Computed values

When MgZr2C (space group P63/mmc) is calculated with MACE-MPA-0 (machine-learned potential), the mean atomic volume is 18.9 A^3/atom.
When Hg3Se2Te (space group Cm) is calculated with vdW-DF-C09, the mean atomic volume is 31.2 A^3/atom.
When MgGa2O3Se (space group P1) is calculated with MS-PBEl, the mean atomic volume is 15.8 A^3/atom.
When Hf2ZrTe5Se (space group Cm) is calculated with BEEF-vdW, the mean atomic volume is 31.8 A^3/atom.
We ran PBEsol on Nb2Pd (space group I4/mcm) and found that its mean atomic volume is 17.0 A^3/atom.
When Sr2Se3 (space group I41md) (at 4 GPa) is calculated with LDA, the mean atomic volume is 24.4 A^3/atom.
We ran MS-B86bl on tetragonal PbTiO3 (space group P4mm) (-3.6% uniaxial strain along [100]) and found that its mean atomic volume is 14.0 A^3/atom. In the lab, unstrained PbTiO3 (P4mm) shows a volume of 12.66 Å³/atom (90 K, diffraction).
We ran r2SCAN on Na4Zn (space group I4/mmm) and found that its mean atomic volume is 31.1 A^3/atom.
When SbInSe2 (space group Cm) is calculated with HSE06, the mean atomic volume is 29.0 A^3/atom.
When wolframite indium tantalate (uniaxial [010] strain of -0.5%) is calculated with PET-MAD-S 1.6 (machine-learned potential), the mean atomic volume is 12.0 A^3/atom. As measured, unstrained InTaO4 (P2/c) has a volume of 11.98 Å³/atom (diffraction).
We ran r2SCAN on ordered Mg0.75Zn0.25S (space group R-3m) and found that its mean atomic volume is 17.3 A^3/atom.
When CaLaCuGa (space group F-43m) is calculated with rVV10, the mean atomic volume is 25.1 A^3/atom.
When TiAu5 (space group Cmmm) (pressurized to 15 GPa) is calculated with r2SCAN, the mean atomic volume is 16.0 A^3/atom.
When In3P2Sb (space group I-4m2) is calculated with r2SCAN, the mean atomic volume is 28.6 A^3/atom.
When Cu2ZnGeTeS3 (space group Cm) is calculated with HSE06, the mean atomic volume is 20.8 A^3/atom.
We ran HISS on AlGa3Te4 (space group Pm-3m) and found that its mean atomic volume is 24.7 A^3/atom.